* ZrSnBa2O6 in P4/mmm: DFT-r2SCAN volume 15 Å³ per atom
* Bi2YO4Cl in P4/mmm, uniaxial strain ∥ [001]: +2.25%: revTPSS volume 17 Å³ per atom; vs measured: unstrained Bi2YO4Cl (P4/mmm): volume 16.46 Å³/atom (diffraction)
* ordered In0.5Ga0.5O in P63/mmc: DFT-PBEsol volume 13 Å³ per atom
* ScInN2 in R-3m, +1.6% uniaxial strain along [0001]: DFT-PBEsol volume 12 Å³ per atom
* Ag2Ba2CTe in P-6m2: revPBE+D3(BJ) volume 27 Å³ per atom
* CuGaSe2 in Pmn21, +1% biaxial strain in the (100) plane: DFT-PBEsol volume 22 Å³ per atom; vs measured: unstrained CuGaSe2 (I-42d): volume 21.76 Å³/atom (293 K, diffraction)
* Cd2Ti in P63/mmc: SevenNet-0 (machine-learned potential) volume 20 Å³ per atom
* ZnCoO2 in P3m1, (0001)-plane biaxial strain: -3%: rigid-ion Morse (force field) (remark: not the ground state) volume 11 Å³ per atom
* Sc3GaAlN5 in Cm: PET-OMAD-S (machine-learned potential) volume 10 Å³ per atom
* K2BiPb3 in R-3m: DFT-PBEsol volume 34 Å³ per atom
* CsInPb2F6 in R3: LAK volume 21 Å³ per atom
* ordered AlP0.5As0.5 in R3m, (0001)-plane biaxial strain: -3%: SevenNet-l3i5 (machine-learned potential) volume 21 Å³ per atom